sulvanite Cu3NbTe4 (space group #215) | r2SCAN, of the electrons alone, at long wavelengths | refractive index 3.066 | Δn 0.000
rhombohedral Zn3Al2Te6 (space group #146) | r2SCAN, of the electrons alone, at long wavelengths | refractive index 2.700 | Δn 0.038
orthorhombic HfGeS3 (space group #62) | r2SCAN, of the electrons alone, at long wavelengths | refractive index 2.683 | Δn 0.452
MgCrP2O7 (space group C2) | HSE06, of the electrons alone, at long wavelengths | refractive index 1.672 | Δn 0.014
orthorhombic GdScO3 (space group #62) | HSE06, of the electrons alone, at long wavelengths | refractive index 2.050 | Δn 0.050; vs measured: GdScO3 (Pnma): refractive index 2.17 (film, ellipsometry at 400 nm)
Y4O4S3 (space group Cm) | HSE06, of the electrons alone, at long wavelengths | refractive index 2.298 | Δn 0.551
fergusonite LaNbO4 | HSEsol, of the electrons alone, at long wavelengths | refractive index 2.069 | Δn 0.100; vs measured: refractive index 2.105 (at 589 nm, middle principal value)
alpha-Cu3V2O8 | HSE06, on the structure from r2SCAN+U, of the electrons alone, at long wavelengths | refractive index 2.090 | Δn 0.232
tetragonal Hf2ZrGeO8 (space group #121) | PBE0, of the electrons alone, at long wavelengths | refractive index 2.081 | Δn 0.059
orthorhombic ZrSnO4 (space group #65) | r2SCAN, of the electrons alone, at long wavelengths | refractive index 2.078 | Δn 0.148
NaYP4O12 (space group C2/c) | r2SCAN, of the electrons alone, at long wavelengths | refractive index 1.625 | Δn 0.022
orthorhombic Al5O6(BO3) (space group #36) | B3LYP, of the electrons alone, at long wavelengths | refractive index 1.588 | Δn 0.023
rhombohedral ordered Mg0.5Zn0.5O (space group #166) | HSE06, of the electrons alone, at long wavelengths | refractive index 1.892 | Δn 0.015
monoclinic Cs2Ti5O11 (space group #12) | r2SCANh, of the electrons alone, at long wavelengths | refractive index 1.968 | Δn 0.223
rhombohedral NaSbTe2 (space group #166) | HSE06+D3, of the electrons alone, at long wavelengths | refractive index 3.797 | Δn 1.354
Na2Ge(OH)6 (space group P-3) | r2SCAN, of the electrons alone, at long wavelengths | refractive index 1.559 | Δn 0.066
orthorhombic CuMgVO4 (space group #63) | r2SCAN+U, of the electrons alone, at long wavelengths | refractive index 2.150 | Δn 0.421
In2TiO5 (space group Pnma) | HSE06, of the electrons alone, at long wavelengths | refractive index 2.138 | Δn 0.118
trigonal ScCrTeO6 (space group #150) | HSE06, on the structure from r2SCAN, of the electrons alone, at long wavelengths | refractive index 2.030 | Δn 0.097
Ba3Fe3SbSi2O14 (space group P321) | HSE06, on the structure from r2SCAN+U, of the electrons alone, at long wavelengths | refractive index 1.851 | Δn 0.043
orthorhombic Sn2MoO6 (space group #65) | HSE06, of the electrons alone, at long wavelengths | refractive index 2.157 | Δn 0.200
cubic PoO2 (space group #225) | r2SCAN, of the electrons alone, at long wavelengths | refractive index 2.730 | Δn 0.000
Sr2GaNbO6 (space group I4/m) | r2SCAN+U, of the electrons alone, at long wavelengths | refractive index 2.096 | Δn 0.010
Gd5Y3O12 (space group C2) | HSE06, on the structure from r2SCAN, of the electrons alone, at long wavelengths | refractive index 1.916 | Δn 0.003
triclinic Fe5(PO4)4 (space group #2) | HSE06, on the structure from r2SCAN+U, of the electrons alone, at long wavelengths | refractive index 1.825 | Δn 0.058
BaZnO2 (space group P3121) | HSE06, of the electrons alone, at long wavelengths | refractive index 1.898 | Δn 0.006
monoclinic Al2Si2O7 (space group #15) | r2SCAN, of the electrons alone, at long wavelengths | refractive index 1.646 | Δn 0.014; vs measured: Al2Si2O7 (high-pressure phase): refractive index 1.757 (at 589 nm, mean index, synthesised above about 100 kbar, possible OH content)
cubic In3VO6 (space group #206) | PBEsol+U, on the structure from r2SCAN+U, of the electrons alone, at long wavelengths | refractive index 2.252 | Δn 0.000
Pb4Hf3TiO12 (space group Pm) | HSE06, of the electrons alone, at long wavelengths | refractive index 2.277 | Δn 0.052
CaFe2O4-type SrIn2O4 | r2SCAN, of the electrons alone, at long wavelengths | refractive index 2.045 | Δn 0.047
LuVO3 perovskite | HSE06, on the structure from r2SCAN+U, of the electrons alone, at long wavelengths | refractive index 2.169 | Δn 0.055
orthorhombic BiTiNbO6 (space group #33) | HSE06, of the electrons alone, at long wavelengths | refractive index 2.408 | Δn 0.040